CaWO4 (space group I41/a); MS2; elastic constant C33: 129 GPa; elastic constant C44: 31.5 GPa; elastic constant C66: 38.6 GPa; vs lab value: C33 = 127 GPa (tetragonal, single crystal, 298 K), C44 = 34 GPa (single crystal, 293 K), C66 = 44.9 GPa (single crystal, 293 K)
neighborite (NaMgF3); B3LYP; elastic constant C33: 126 GPa; elastic constant C44: 40.8 GPa; elastic constant C66: 44.8 GPa
scheelite ZrGeO4; PBE+D3; elastic constant C33: 299 GPa; elastic constant C44: 70.3 GPa; elastic constant C66: 92.1 GPa
NbFeSb (space group F-43m); r²SCANh; elastic constant C33: 363 GPa; elastic constant C44: 74.4 GPa; elastic constant C66: 74.4 GPa
β-K2SO4-type Tl2SeO4; MS2 (remark: it relaxed far from the starting structure); elastic constant C33: 33.3 GPa; elastic constant C44: 5.5 GPa; elastic constant C66: 6.3 GPa
PdH (space group Fm-3m); SCAN; elastic constant C33: 220 GPa; elastic constant C44: 64.0 GPa; elastic constant C66: 64.0 GPa
strontianite (SrCO3); HSE06+D3; elastic constant C33: 111 GPa; elastic constant C44: 39.1 GPa; elastic constant C66: 28.0 GPa
zinc-blende SiC; RPBE; elastic constant C33: 374 GPa; elastic constant C44: 234 GPa; elastic constant C66: 234 GPa; vs lab value: C44 = 256 GPa (β, single crystal, 298 K)
Ti3GeC2 MAX phase; HSEsol; elastic constant C33: 384 GPa; elastic constant C44: 158 GPa; elastic constant C66: 152 GPa
hcp Tm (space group P63/mmc); PBE+D3; elastic constant C33: 96.8 GPa; elastic constant C44: 31.8 GPa; elastic constant C66: 32.1 GPa; vs lab value: C33 = 81.5 GPa (ultrasonic velocities at room temperature), C44 = 28.2 GPa (ultrasonic velocities at room temperature)
CaIrO3 (space group Cmcm); PBE+D3; elastic constant C33: 342 GPa; elastic constant C44: 62.8 GPa; elastic constant C66: 74.9 GPa
chalcopyrite CdGeAs2; optB88-vdW; elastic constant C33: 70.9 GPa; elastic constant C44: 36.2 GPa; elastic constant C66: 34.2 GPa; vs lab value: C33 = 83.4 GPa (tetragonal, single crystal, 298 K), C44 = 42.1 GPa (chalcopyrite, single crystal, 290 K, ultrasonic wave velocity), C66 = 40.8 GPa (chalcopyrite, single crystal, 290 K, ultrasonic wave velocity)